DFT results

Measurements on CoFeAlO4 (spinel, Fd-3m) find a saturation moment per atom of 0.133 μB (0 K). When CoFeAlO$_4$ (Imma, No. 74) is calculated with PBE+U, the magnetic moment per atom is 0.00 μ_B/atom.
When KRuAs (P4/nmm, No. 129) is calculated with DFT (r2SCAN), the magnetic moment per atom is 0.00 μ_B/atom.
We ran r2SCAN+rVV10 on MgIn2Te4 (I-4) (gap: HSE06, wavelength: 589, thickness: 500) and found that its calculated Kane energy at the minimum direct band gap is 6.98 eV.
We ran r2SCAN+U on dolomite-type barium titanium borate and found that its magnetic moment per atom is 0.00 μ_B/atom.
When EuRhIr (Imma, No. 74) is calculated with r2SCAN+U, with Eu²⁺ and U = 5 eV, the position of the lowest unoccupied 4f level (r2SCAN+U) is 9.0 eV and the highest filled 4f level in r2SCAN+U is -0.7 eV.
We ran DFT (r2SCAN) on CaAg$_2$F$_8$ (I422, No. 97) and found that its mass density is 4.24 g/cm³, its energy relative to competing phases is 6 meV atom⁻¹ and its cohesive energy per atom is 3.39 eV atom⁻¹.
We ran DFT (PBE) on NdScN$_2$ (R$\bar{3}$m, No. 166) (remark: 4f moments left out) and found that its magnetic moment per atom is 0.00 μ_B/atom.
When La$_2$PtCuSb$_4$ (I$\bar{4}$2m, No. 121) (spin-restricted) is calculated with DFT (r2SCAN), the shear modulus is 33 GPa and the Young's modulus is 86 GPa.
When Cs$_2$Cu$_2$ZrSe$_4$ (C222, No. 21) is calculated with r2SCAN+rVV10, the mass density is 5.26 g/cm³, the energy relative to competing phases is 13 meV atom⁻¹ and the cohesive energy per atom is 4.13 eV atom⁻¹.
When NaBiCd2Se4 (P-3m1) is calculated with DFT (r2SCAN), the r2SCAN-calculated ε$_{inf}$ is 7.76.
When TbRhPtGe (Pna21) is calculated with DFT (PBE), the shear modulus is 47.3 GPa and the Young's modulus is 127 GPa.
When MnV2O4 (Fd-3m) is calculated with DFT (PBE), the formation enthalpy is -2.02 eV atom⁻¹.
When BaPdO2 (Cmcm) is calculated with r2SCANh, the calculated minimum direct band gap is 2.23 eV and the mass density is 6.52 g/cm³.
We ran DFT (r2SCAN) on Fe4IrPtSi2 (P-4m2) and found that its mass density is 11.11 g/cm³, its energy relative to competing phases is 57 meV atom⁻¹, its cohesive energy per atom is 5.45 eV atom⁻¹ and its electronic DOS g(E$_F$) is 0.25 per eV per atom.
We ran DFT (r2SCAN) on BaSc$_2$OF$_6$ (Amm2, No. 38) and found that its incompressibility is 84 GPa.
When LuOF (Pca21) is calculated with hybrid DFT (HSE06), the calculated minimum direct band gap is 6.43 eV, the mass density is 8.85 g/cm³ and the energy relative to competing phases is 15 meV atom⁻¹.
When MnPd$_3$O$_4$ (Cmmm, No. 65) is calculated with r2SCAN+U, the maximum local magnetic moment is 4.04 μ_B, the magnetization is 0.00 T and the min(E$_{non}$-FM) − E$_{FM}$ is -14 meV per magnetic atom.
When Pb$_2$CdUO$_6$ (P2$_1$/c, No. 14) is calculated with DFT (r2SCAN), the calculated energy gap is 1.91 eV.
When ZnCo(SeO$_3$)$_2$ (Pnn2, No. 34) is calculated with r2SCAN+U, the magnetic moment per atom is 0.00 μ_B/atom.
We ran DFT (r2SCAN) on NaBiAl2O6 (R3) and found that its mass density is 5.97 g/cm³, its energy relative to competing phases is 92 meV atom⁻¹ and its cohesive energy per atom is 4.96 eV atom⁻¹.
Experimentally, RbFeCl3 (P63/mmc) has an ordered moment of 2 μB (for Fe, 1.6 K, neutron powder diffraction). We ran r2SCAN+U+rVV10 on RbFeCl3 (Cmmm) and found that its maximum local magnetic moment is 3.58 μ_B, its magnetization is 0.00 T and its min(E$_{non}$-FM) − E$_{FM}$ is -65 meV per magnetic atom.
When Ce$_2$GdTh$_6$ (I4mm, No. 107) is calculated with DFT (r2SCAN), the shear modulus is 31.2 GPa and the Young's modulus is 74 GPa.
We ran hybrid DFT (HSE06) on KPdCrF$_6$ (F$\bar{4}$3m, No. 216) and found that its calculated energy gap is 3.60 eV.
When wurtzite aluminium nitride is calculated with DFT (r2SCAN), the magnetic moment per atom is 0.00 μ_B/atom.
When Mo2Ni3Si (P63/mmc) is calculated with DFT (r2SCAN), the magnetic moment per atom is 0.24 μ_B/atom.
We ran r2SCAN+D3 on Sb$_2$(NH$_3$)NHCl$_{12}$ (P1, No. 1) and found that its calculated energy gap is 2.30 eV.
We ran GW (G0W0 from r2SCAN) on magnesium fluosilicate (P2$_1$/c, No. 14) and found that its calculated energy gap is 13.69 eV.
When CoCr$_2$O$_7$ (R$\bar{3}$c, No. 167) is calculated with r2SCAN+U, the mass density is 2.86 g/cm³ and the energy relative to competing phases is 7 meV atom⁻¹.
As measured, As2Te3 (C2/m) has a density of 6 g/cm³ (300 K) and a cohesive energy of 2.64 eV per atom (heats of formation). When α-diarsenic tritelluride (C2/m, No. 12) is calculated with r2SCAN+rVV10, the mass density is 6.04 g/cm³, the energy relative to competing phases is -7 meV atom⁻¹ and the cohesive energy per atom is 2.73 eV atom⁻¹.
When KICl2 (Amm2) is calculated with hybrid DFT (HSE06), the calculated minimum direct band gap is 3.30 eV.
When Cu$_7$Mn$_3$O$_{10}$ (C2/m, No. 12) is calculated with DFT (r2SCAN), the mass density is 4.68 g/cm³, the cohesive energy per atom is 4.42 eV atom⁻¹ and the electronic DOS g(E$_F$) is 0.181 per eV per atom.
We ran DD-RSH-CAM with spin-orbit coupling on Sr$_3$Lu$_4$O$_9$ (C2/m, No. 12) and found that its calculated energy by which the lowest direct gap exceeds the band gap with the DD-RSH-CAM functional is 0.03 eV.